Calculated properties

compound  symmetry  system  lab value  theory  remark  result
HfGeW2Si2  Amm2  -  -  DFT-PBEsol  -  atomic volume 15.3 Å3/atom
tetragonal yttrium niobate  -  -  YNbO4 (C2/c): optical gap 4.4 eV (luminescence excitation spectrum)  vdW-DF3-opt2  -  theoretical bandgap energy 3.88 eV
Ge₅Si₈C  R3m, No. 160  -3% biaxial strain in the (0001) plane  -  DFT-PBEsol  -  atomic volume 18.7 Å3/atom
Ga₂Ni₂LaMg  P3̄m1, No. 164  +0.8% biaxial strain in the (0001) plane  -  PBEsol+DMFT  -  theoretical bandgap energy 0.00 eV
AlAg₂NaF₆  Fm3̄m, No. 225  at 1.5 GPa  -  DFT (LDA)  -  hole effective mass (harmonic mean over directions) 3.422 m0
Zn₂Cd₃MgSe₆  Cm, No. 8  -  -  PET-OMat-S (machine-learned potential)  -  atomic volume 27.3 Å3/atom
Cd₂SrK₂Te₄  C2/m, No. 12  -  -  DFT-PBEsol  -  formation enthalpy -0.93 eV atom⁻¹
Mg₄Na₂KCsP₄  I4mm, No. 107  -  -  DFT-HSE06  -  theoretical direct band gap 1.964 eV
CoOsCaC₂  I4̄m2, No. 119  -  -  PBEsol+SOC  -  theoretical bandgap energy 0.00 eV
NiMn₂Fe  P2/m, No. 10  on the lattice of FePd2Ni  -  DFT-PBEsol  -  theoretical bandgap energy 0.00 eV
CO2-III  Cmce  +0.75% biaxial strain in the (010) plane  unstrained CO2 (Pa-3): volume 14.82 Å³/atom (150 K, diffraction)  PBEsol+D3  -  atomic volume 13.2 Å3/atom
GaScB2N4  I-4m2  -  -  DFT (LDA)  doubtful: it relaxed to a cell whose proportions differ from the given one's by over 8%  atomic volume 8.9 Å3/atom
GaInNa₂Se₄  Amm2, No. 38  -  -  LMBJ  doubtful  hole effective mass (harmonic mean over directions) 1.605 m0
Pd₂Co₃Fe₂  C2/m, No. 12  -  -  DFT-r2SCAN  -  near-Fermi-level density of states (DOS, window half-width ≈ 0.2 eV) 0.815 states/eV per atom; DOS spin polarization near E_F -70.23 %; largest local magnetic moment (spin contribution) 2.948 Bohr magnetons
Mn2CoN  P-6m2  on the lattice of Mn2IrN  -  DFT-PBEsol  -  near-Fermi-level density of states (DOS, window half-width ≈ 0.2 eV) 1.072 states/eV per atom; average v_F 2.092 10⁵ m/s; DOS spin polarization near E_F 24.56 %; largest local magnetic moment (spin contribution) 1.386 Bohr magnetons
MgZn4Se4Te  Imm2  -3.6% biaxial strain in the (001) plane  -  DFT-r2SCAN  -  atomic volume 23.7 Å3/atom